DFT results

- Co2Pt2CuNi intermetallic (space group Pmm2), superlattice with 1/1 periodicity: EAM (force field) average volume per atom 12.1 Å3/atom
- ZrHf3SiCN2 (space group Pm), superlattice with 1/1 periodicity: PET-MAD-S 1.6 (machine-learned potential) average volume per atom 13.8 Å3/atom
- Cd2AsH (space group P4/mmm): MACE-MPA-0 (machine-learned potential) average volume per atom 18.7 Å3/atom
- Y3Si2F (space group P-4m2): PBE average volume per atom 23.6 Å3/atom
- BiCd2Ba2AsF2 (space group P21/m), superlattice with 2/2 periodicity: PBE average volume per atom 25.8 Å3/atom
- barium strontium titanium oxide BaSrTi2O6 (space group P4/mmm), superlattice with 1/1 periodicity: SevenNet-l3i5 (machine-learned potential) average volume per atom 12.7 Å3/atom
- Ni2PtIrGeSi3 (space group Pm), superlattice with 1/1 periodicity: PET-OMat-S (machine-learned potential) average volume per atom 13.9 Å3/atom
- Ag2GaAlSe4 (space group I-4): PET-OMAD-S (machine-learned potential) average volume per atom 24.2 Å3/atom
- MoWGe2Si2 (space group P4mm), 1 + 1 superlattice: PET-OMAD-S (machine-learned potential) average volume per atom 14.1 Å3/atom
- ZnMgIn2Si2N6 (space group P1), superlattice with 2/2 periodicity: PBEsol average volume per atom 11.9 Å3/atom
- orthorhombic SiSe2: PET-OMat-S+D3(BJ) (machine-learned potential) average volume per atom 27.1 Å3/atom; vs experimental value: volume = 28.28 Å³/atom (diffraction)
- ZrHfS2TeSe (space group P3m1), superlattice with 2/2 periodicity: PBE+D3(BJ) average volume per atom 23.9 Å3/atom